Calculated properties

Calculations on ordered Mg0.5Zn0.5GeO3 (R3) with DFT (PBE) yield a cell parameter a of 5.023 Å, a c-axis length of 14.03 Å, a volumetric mass density of 5.380 g/cm3, an average nearest-neighbour interatomic distance of 1.922 Å and a mean Ge–neighbor distance (6 nearest neighbors) of 1.932 Å.
Calculations on Zn substituting for Al (next to 6 Al and 6 Ti) in TiAl2 (I41/amd) (1 in 16) with DFT-LDA yield a cell parameter a of 3.899 Å, a c-axis length of 23.84 Å, a mean dopant-site bond length (CN = 12) of 2.767 Å and a relative change in volume per atom of -0.509 %.
Calculations on As at the Ge position (As_Ge) in CGeSi4 (P3m1) (substituted fraction x = 1/4) with DFT (r2SCAN) yield a cell parameter a of 3.690 Å, a c-axis length of 8.943 Å, a mean dopant-site bond length (CN = 4) of 2.350 Å and a relative change in volume per atom of 1.039 %.
With DFT (PBEsol), we obtain for N at the O position (N_O) in Bi2O2Se (I4/mmm) (substituted fraction x = 1/10) a cell parameter a of 3.880 Å, a c-axis length of 12.20 Å, a mean dopant-site bond length (CN = 4) of 2.247 Å and a relative change in volume per atom of 0.744 %.
With DFT (PBEsol), we obtain for TaNbSb2 (Imm2) a cell parameter a of 3.687 Å, a lattice constant b of 3.711 Å and a c-axis length of 12.10 Å.
With DFT (PBE), we obtain for ordered Ga0.25Al0.75As (P2/m) a cell parameter a of 6.048 Å, a lattice constant b of 3.810 Å and a c-axis length of 6.588 Å.
With DFT (r2SCAN), we obtain for Ge2Si (C2/c) a cell parameter a of 6.844 Å, a lattice constant b of 11.86 Å, a c-axis length of 6.842 Å, a volumetric mass density of 4.399 g/cm3, an average nearest-neighbour interatomic distance of 2.391 Å and a lattice parameter β (conventional cell) of 109.4 °.
With DFT (r2SCAN), we obtain for Ti at the Nb position (Ti_Nb) in CNNb2 (R-3m) (25% Ti substitution) a cell parameter a of 3.117 Å, a c-axis length of 15.34 Å, a mean dopant-site bond length (CN = 6) of 2.178 Å and a relative change in volume per atom of -2.864 %.
When C2K2Pt (P-3m1) is measured, a = 5.094, c = 5.227 Å (4 K, neutron powder diffraction). Calculations on C2K2Pt (P-3m1) with DFT (r2SCAN) yield a cell parameter a of 5.138 Å and a c-axis length of 5.198 Å.
Calculations on Ge at the P position (Ge_P) in filled skutterudite CeOs4P12 (substituted fraction x = 1/24) with DFT-LDA yield a cell parameter a of 8.053 Å, a mean dopant-site bond length (CN = 4) of 2.413 Å and a relative change in volume per atom of 0.673 %.
Calculations on Sb substituting for Te (site 3 of 3) in Ti4S2Se3Te3 (P3m1) (1 in 9) with PBE+D3(BJ) yield a cell parameter a of 3.446 Å, a c-axis length of 25.76 Å, a mean dopant-site bond length (CN = 3) of 2.979 Å and a relative change in volume per atom of -1.039 %.
With DFT (PBEsol), we obtain for Cu substituting for Mn in MnPtSb (P42/mmc) (12.5% Cu) a cell parameter a of 4.243 Å, a c-axis length of 6.569 Å, a mean dopant-site bond length (CN = 10) of 2.923 Å and a relative change in volume per atom of -0.650 %.
With DFT (PBE), we obtain for MoN2V (P6_3/mmc) a cell parameter a of 2.792 Å and a c-axis length of 11.04 Å.
With DFT (PBEsol), we obtain for As at the Ge position (As_Ge) (site 5 of 6) in Ge6SiSn5 (P3m1) (5.56% As substitution) a cell parameter a of 4.243 Å, a c-axis length of 21.06 Å, a mean dopant-site bond length (CN = 4) of 2.559 Å and a relative change in volume per atom of 0.342 %.
Experiment gives FeO3Ti (R3c) a = 5.124, c = 13.747 Å (LiNbO3-type, hexagonal setting, synchrotron powder XRD). Calculations on lithium niobate-type FeO3Ti with DFT (PBE) yield a cell parameter a of 5.115 Å and a c-axis length of 13.82 Å.
As measured, B2BaO6Ti (R-3) has a = 5.021, c = 16.384 Å (diffraction). With DFT (PBEsol), we obtain for dolomite-type B2BaO6Ti a cell parameter a of 5.041 Å and a c-axis length of 16.33 Å.
With DFT (PBEsol), we obtain for In substituting for Pb in PbSn (R-3m) (1 in 16) a cell parameter a of 3.403 Å, a mean dopant-site bond length (CN = 12) of 3.367 Å and a relative change in volume per atom of -0.660 %.
When AlTi (tetragonal P4/mmm) is measured, a = 2.826, c = 4.074 Å (phase in multiphase Dy-doped Ti-Al alloy, XRD Rietveld refinement). Calculations on γ-AlTi with DFT (PBE) yield a cell parameter a of 2.826 Å and a c-axis length of 4.065 Å.
Calculations on F at the O position (F_O) (next to 4 Mg and 2 Zn) in ordered Mg0.8Zn0.2O (C2/m) (6.67% F substitution) with DFT (PBEsol) yield a cell parameter a of 10.03 Å, a lattice constant b of 3.008 Å, a c-axis length of 7.412 Å, a mean dopant-site bond length (CN = 6) of 2.242 Å and a relative change in volume per atom of 2.873 %.
Calculations on Ga3P2Sb (Imm2) with DFT (PBE) yield a cell parameter a of 4.056 Å, a lattice constant b of 12.15 Å, a c-axis length of 5.731 Å, a volumetric mass density of 4.619 g/cm3, an average nearest-neighbour interatomic distance of 2.428 Å and a shortest interatomic distance d_min of 2.390 Å.
Calculations on In substituting for Si (8-fold site) in ZrCuSi2 (P4/nmm) (1 in 16) with DFT (PBEsol) yield a cell parameter a of 3.700 Å, a c-axis length of 8.963 Å, a mean dopant-site bond length (CN = 8) of 2.807 Å and a relative change in volume per atom of 1.613 %.
Calculations on Ag3Zn (P6_3/mmc) with DFT (r2SCAN) yield a cell parameter a of 5.723 Å and a c-axis length of 4.649 Å.
With DFT (r2SCAN), we obtain for ordered Ge0.5SiSn0.5C (Cm) a cell parameter a of 11.43 Å, a lattice constant b of 3.481 Å, a c-axis length of 5.036 Å, a volumetric mass density of 4.946 g/cm3, an average nearest-neighbour interatomic distance of 2.021 Å and a lattice parameter β (conventional cell) of 114.6 °.
With PBE+D3(BJ), we obtain for Bi substituting for Sn in TiSnS2Se2 (P3m1) (1 in 4) a cell parameter a of 3.620 Å, a c-axis length of 11.77 Å, a mean dopant-site bond length (CN = 6) of 2.696 Å and a relative change in volume per atom of 1.291 %.